Computed values

r²SCAN+U run on β′-MoO3 [P21/c] finished: cell volume per atom = 13.4 A^3/atom [measured: volume = 13.34 Å³/atom (diffraction)]
r²SCAN+rVV10 run on monoclinic NaH₂AsO₄·H₂O [No. 11] finished: theoretical Eg = 4.79 eV